Crystal & Space group & Case & Theory & Remark & Mean atomic volume [Å3/atom] & expt. \\
\hline
PtPdSi$_2$ & Pmn2$_1$, no. 31 & (001) plane strained biaxially by -3% & LDA & - & 14.1 & - \\
In4AsSb3 & P-4m2 & - & PBE & - & 34.7 & - \\
BaPbHf2O6 & P4/mmm & - & PBEsol & - & 14.1 & - \\
MgAgB2 & P-6m2 & at 6 GPa & PBE & - & 12.2 & - \\
Ge$_2$SiC & P$\bar{4}$m2, no. 115 & - & PET-MAD-S 1.6 (machine-learned potential) & - & 16.3 & - \\
Sr$_3$Zr$_2$PbO$_9$ & P4/mmm, no. 123 & - & r2SCAN & - & 14.6 & - \\
MoSeTe & P$\bar{6}$m2, no. 187 & +0.75% [1$\bar{1}$00] uniaxial strain & PBE+D3(BJ) & - & 21.8 & - \\
Na$_5$LiF$_6$ & C2/m, no. 12 & -0.5% [100] uniaxial strain & PBE & - & 12.2 & - \\
face-centered cubic W & - & - & GFN1-xTB (tight binding) & - & 16.9 & W (Im-3m): volume = 15.85 Å³/atom (298 K, diffraction) \\
Si & Ia-3 & - & r2SCAN+rVV10 & - & 18.3 & volume = 18.26 Å³/atom (diffraction) \\
NaLiCl$_2$ & P4/mmm, no. 123 & - & WC & - & 19.8 & - \\
HfSnO$_4$ & Pmma, no. 51 & (100) plane strained biaxially by -3% & PET-MAD-S 1.6 (machine-learned potential) & - & 19.6 & - \\
Li2TiSiO5 & P4/nmm & -0.75% biaxial strain in the (001) plane & PBE & - & 10.5 & - \\
Bi$_2$Te$_3$ & C2/c, no. 15 & - & PET-OMAD-S (machine-learned potential) & - & 32.7 & Bi2Te3 (R-3m): volume = 33.95 Å³/atom (diffraction) \\
tetradymite-type Sb$_2$SeTe$_2$ & - & +2.4% [0001] uniaxial strain & PET-MAD-S 1.6+D3(BJ) (machine-learned potential) & - & 31.6 & unstrained Sb2SeTe2 (R-3m): volume = 30.32 Å³/atom (302 K, diffraction) \\
BiS$_2$ & P6$_3$/mmc, no. 194 & - & r2SCAN+D4 & - & 24.2 & - \\
Ru$_3$Co$_3$Al$_2$ & P$\bar{6}$m2, no. 187 & - & vdW-DF2 & doubtful & 13.9 & - \\
Ruddlesden-Popper Ba$_2$ZrO$_4$ & I4/mmm, no. 139 & +1.5% [110] uniaxial strain & PET-OMAD-S+D3(BJ) (machine-learned potential) & - & 16.4 & unstrained Ba2ZrO4 (I4/mmm): volume = 17.16 Å³/atom (diffraction) \\
natrite (Na$_2$CO$_3$) & - & (100) plane strained biaxially by +3.6% & revPBE+D3(BJ) & - & 12.0 & unstrained Na2CO3 (C2/m): volume = 11.39 Å³/atom (110 K, diffraction) \\
InGaP$_2$ & P3m1, no. 156 & - & r2SCAN+rVV10 & - & 22.7 & - \\
Sc$_3$GaN$_4$ & C2/m, no. 12 & - & r2SCAN & - & 11.0 & - \\
β-Si3N4 & P63/m & at 9 GPa & PBE & - & 10.3 & Si3N4 (P63/m) at ambient pressure: volume = 10.39 Å³/atom (200 K, diffraction) \\
TaNb2C3 & P-6m2 & - & PBEsol & - & 12.9 & - \\
Sc$_3$In$_2$Al$_3$N$_8$ & Cm, no. 8 & (010) plane strained biaxially by +0.75% & PET-OMat-S (machine-learned potential) & - & 10.9 & - \\